DFT results

revTPSS gives Ti3NbO8 (C2/m) a net spin moment of 0.07 Bohr magnetons per atom.
DFT-r2SCAN gives RuNbPb2O6 (P4/mmm) a net spin moment of 0.11 Bohr magnetons per atom.
DFT (LDA) predicts that a 2D sheet of VCl3 (ε_biax = +1.2% in plane) has a net spin moment of 0.50 Bohr magnetons per atom.
revTPSS predicts that GaAlNd2O6 (R-3) has a net spin moment of 0.60 Bohr magnetons per atom.
DFT-PBE gives Ni3CoFe4 (I4/mmm) a net spin moment of 1.73 Bohr magnetons per atom.
DFT-PBE predicts that AlFeLa2O6 (Fm-3m) has a net spin moment of 0.50 Bohr magnetons per atom.
DFT-r2SCAN gives AuMn (Pm-3m) (remark: not the ground state) a net spin moment of 2.16 Bohr magnetons per atom.
DFT-PBEsol gives Mn6InGaC2 (Fm-3m) (spins alternating (111) planes) a net spin moment of 0.01 Bohr magnetons per atom.
DFT-r2SCAN gives CuNi3 (Pmmm) a net spin moment of 0.46 Bohr magnetons per atom.
DFT-PBEsol predicts that Al2FeLaO6 (P4/mmm) (remark: not the ground state) has a net spin moment of 0.50 Bohr magnetons per atom.
PBE+U predicts that FeYCa3O6 (R-3c) has a net spin moment of 0.00 Bohr magnetons per atom.
PBE+U gives NbCr3KO9 (Pmn2_1) a net spin moment of 0.43 Bohr magnetons per atom.
DFT-PBE gives PdCo2 (P-3m1) a net spin moment of 1.24 Bohr magnetons per atom.
revTPSS gives MoV2TaSe6 (R3) (biaxial ε∥ = +1.5%, (0001) plane) (remark: doubtful) a net spin moment of 0.30 Bohr magnetons per atom.
DFT-r2SCAN predicts that LaBiFe2O6 (R3) (-0.8% biaxial strain in the (0001) plane) has a net spin moment of 1.00 Bohr magnetons per atom.
DFT (LDA) gives Ni5Fe2Mn (C222) (biaxial ε∥ = +2%, (001) plane) a net spin moment of 1.41 Bohr magnetons per atom.
DFT-PBEsol predicts that K2NiO2 (I4/mmm) (-3% biaxial strain in the (001) plane) has a net spin moment of 0.40 Bohr magnetons per atom.
DFT-PBE gives FeCoPtNi (Pmmm) (-1.6% uniaxial strain along [001]) a net spin moment of 1.38 Bohr magnetons per atom. When unstrained Fe0.25Co0.25Ni0.25Pt0.25 (alloy, Fm-3m) is measured, the saturation moment per atom is 1.456 μB (50 K, isothermal magnetization curve).
DFT-PBEsol predicts that RbVCl3 (P63/mmc) (+2.25% biaxial strain in the (0001) plane, other dimensions held) has a net spin moment of 0.60 Bohr magnetons per atom.
DFT-PBEsol gives L12 Ni3Mn (Pm-3m) a net spin moment of 1.13 Bohr magnetons per atom. Experimentally, it has a saturation moment per atom of 1.1 μB (Cu3Au type, 0 K, ordered).
PBE+U gives V2TiMn2O8 (P2_1/c) a net spin moment of 0.00 Bohr magnetons per atom.
PBE+D2 predicts that MnPSe3 (C2/m) (same cell size and shape as MnPTe3) has a net spin moment of 0.00 Bohr magnetons per atom.
DFT-PBEsol gives GaCd2Tb (Fm-3m) a net spin moment of 1.44 Bohr magnetons per atom.
TPSS gives MnBaPSb (I4/mmm) a net spin moment of 0.00 Bohr magnetons per atom.
DFT-PBEsol predicts that Ni2ZnO4 (Imma) ([100] axis strained by -2.25%, remaining dimensions unchanged) has a net spin moment of 0.12 Bohr magnetons per atom.
DFT (LDA) gives tetragonal Mn2Sb (P4/nmm) (-1.6% biaxial strain in the (001) plane) a net spin moment of 0.00 Bohr magnetons per atom. Experiment gives unstrained Mn2Sb (tetragonal, P4/nmm) a saturation moment per atom of 0.627 μB.
PW91 gives FeCo2Pd (P4mm) (+3.6% biaxial strain in the (110) plane, other dimensions held) a net spin moment of 1.68 Bohr magnetons per atom.
DFT-PBE gives Mn2SrCaO6 (P4/mmm) (remark: not the ground state) a net spin moment of 0.60 Bohr magnetons per atom.
DFT-r2SCAN gives CsNa7Fe2O6 (C2/m) a net spin moment of 0.50 Bohr magnetons per atom.
PBE+U gives Ta3GdO9 (P2_1/m) a net spin moment of 0.54 Bohr magnetons per atom.
DFT (LDA) gives NbVO4 (Cmmm) a net spin moment of 0.30 Bohr magnetons per atom.
r2SCAN+rVV10 gives Cr2PAs (P-6m2) a net spin moment of 1.35 Bohr magnetons per atom.